DFT (PBE) gives S_{Ge}[0] (next to 2 S and 1 Te) in ordered GeS0.5Te0.5 (No. 8) (36-atom cell, chemical potentials of the pure elements) (remark: doubtful) a defect formation energy of 0.93 eV.

Experiment gives NbAl3 (I4/mmm) a = 3.848, c = 8.615 Å (tetragonal). Experiment gives NbAl3 (DO22, I4/mmm) a density of 4.5 g/cm³ (approximate). DFT (PBEsol) predicts that D022 NbAl3 (No. 139) has a lattice constant a of 3.823 Å, a lattice constant c of 8.567 Å, a density of 4.611 g/cm³, a mean distance to the nearest neighbour of 2.703 Å and a shortest distance between two atoms of 2.703 Å.

DFT (PBE) predicts that the (11-20) surface of InAlPSb (R3m) (6.5 Å film) has a surface energy of 0.57 J/m².

In experiments on CoTi (Pm-3m), a = 2.994 Å (bcc, 298 K). DFT (PBE) predicts that B2 CoTi has a lattice constant a of 2.984 Å, a density of 6.673 g/cm³, a mean distance to the nearest neighbour of 2.584 Å and a shortest distance between two atoms of 2.584 Å.

DFT (PBE) predicts that the (110) surface of MoGeSi (I4mm) (6.9 Å film) has a surface energy of 1.88 J/m².

DFT (PBEsol) gives the (100) surface plane of BaLa2Cl8 (No. 12) (t_film = 12.6 Å) a surface energy of 0.21 J/m².

DFT (PBE) predicts that Si_{Ge}[0] in ordered Sn0.5Ge0.25Si0.25O2 (No. 10) (supercell size: 48 atoms) has a theoretical widest gap near the Fermi level of 1.338 eV and a theoretical gap between filled and empty levels of 1.338 eV.

DFT (PBEsol) gives Ba3Ge2 (No. 96) an energy of formation of -0.57 eV per atom.

PBE+D3(BJ) gives O_{i}[0] in ordered W0.5Mo0.5Se2 (No. 187) (24-atom cell, chemical potentials of the pure elements) a defect formation energy of 0.88 eV.

DFT-LDA predicts that GeSi3C3Sn (P3m1) has a density of states within about 0.4 eV of the Fermi level of 0.144 states/eV per atom.

DFT (PBEsol) gives Li2SrGeS4 (No. 121) a bulk modulus of 45 GPa.

In experiments on CdAs2O6 (P-31m), the volume is 10.91 Å³/atom (293 K, diffraction). MACE-MPA-0 (machine-learned potential) predicts that CdAs2O6 (No. 162) has a volume of 11.7 Å³ per atom.

DFT (PBEsol) predicts that Al substituting for Pb (site 3 of 5) in Pb5Zr3Ti2O15 (Cm) (1 in 5) has a net spin moment of the cell of 1 μB and a largest spin moment on one atom of 0.092 μB.

optB86b-vdW predicts that Pb2SnS3 (No. 11) (remark: doubtful: it includes the strain energy of another functional's geometry) has an energy of formation of -0.64 eV per atom.

DFT-LDA predicts that a 2D slab of Sb2SeTe2 (No. 160) (number of layers: 2) (remark: doubtful) has an electron affinity of 5.18 eV.

PET-OMat-S (machine-learned potential) predicts that N_{i}[0] in Nb4C3 (No. 166) (Nb-rich case, periodic cell with 28 atoms) has a defect formation energy of -2.24 eV.

PET-OMAD-S (machine-learned potential) predicts that v_{C}[0] (next to 2 Hf and 4 Ti) in Hf2TiC3 (No. 139) (30-atom cell, chemical potentials of the pure elements) has a defect formation energy of 0.71 eV.

PBE+D3(BJ) predicts that ordered SiSe0.5S1.5 (No. 8) has a density of 2.607 g/cm³, a mean distance to the nearest neighbour of 2.171 Å, a lattice constant a of 11.06 Å, a lattice constant b of 5.601 Å, a lattice constant c of 5.462 Å and a β of the conventional cell of 119.4 °.

DFT (PBE) gives Mg2Sn2As3 (No. 160) a density of states within about 0.2 eV of the Fermi level of 0.315 states/eV per atom.

TPSS predicts that a 2D slab of ordered Hf0.5Ti0.5S2 has an electron affinity of 5.66 eV.

DFT (PBEsol) predicts that the (101) surface of L10 NiFe (P4/mmm) (12.1 Å film) has a mean distance to the nearest neighbour of 2.447 Å, a distance between the film's outermost nuclei of 10.08 Å and a shortest distance between two atoms of 2.434 Å.

Measurements on SiO2 (amorphous) find an ionisation energy of 9.4 eV. DFT (PBEsol) gives the (110) surface plane of beta-cristobalite SiO2 (No. 122) (t_film = 7.1 Å) an ionization potential of 8.12 eV.

rev-vdW-DF2 predicts that a sheet of SnPtSe4 (C2/m) (1 layer) has an electron affinity of 4.87 eV.

DFT (PBEsol) predicts that the (101) surface of Th2Ag (I4/mcm) (11.3 Å film) has a surface energy of 1.38 J/m².

DFT (PBE) predicts that Nb_{Ta}[0] in ordered LiTa0.5Nb0.5O3 (No. 146) (40-atom cell, chemical potentials of the pure elements) has a defect formation energy of 0.45 eV.

HSE06 hybrid DFT gives As_{Te} in a sheet of ordered Sc2S0.5Se1.5Te (on 1 of 4 sublattice sites) (remark: doubtful: a missing or small moment may come from starting with too little spin, or none) a theoretical gap between filled and empty levels of 0.000 eV, a net spin moment of the cell of 0.000 μB and a largest spin moment on one atom of 0.000 μB.

DFT-LDA gives a 2D slab of Ge2P2Te (No. 164) (1L) (remark: doubtful: it includes the strain energy of another functional's geometry) an energy of formation of 0.20 eV per atom.

r2SCAN meta-GGA gives ordered Zr0.5Ti0.5Si2 (No. 6) a lattice constant a of 3.606 Å, a lattice constant b of 3.611 Å, a lattice constant c of 7.366 Å, a density of 4.490 g/cm³, a mean distance to the nearest neighbour of 2.530 Å and a mean distance from Zr to its 10 nearest neighbours of 2.807 Å.

HSEsol gives the (11-20) surface of Al2PSb (P3m1) (8.2 Å film) an ionization potential of 5.56 eV.

rev-vdW-DF2 gives TiNbSi2 (Immm) a density of states within about 0.2 eV of the Fermi level of 0.485 states/eV per atom and a mean Fermi velocity of 5.433 10⁵ m/s.

DFT-LDA gives Al substituting for Si (next to 6 Co, 1 Ni and 6 Si) in Co3NiSi4 (R3) (25% Al) (remark: doubtful: the average over energy may be far from the value at the Fermi level itself, and can even change the other way) a density of states within about 0.4 eV of the Fermi level of 0.419 states/eV per atom.

SevenNet-l3i5 (machine-learned potential) gives the (11-20) surface plane of Al3PAs2 (No. 156) (t_film = 4.0 Å) a surface energy of 0.62 J/m².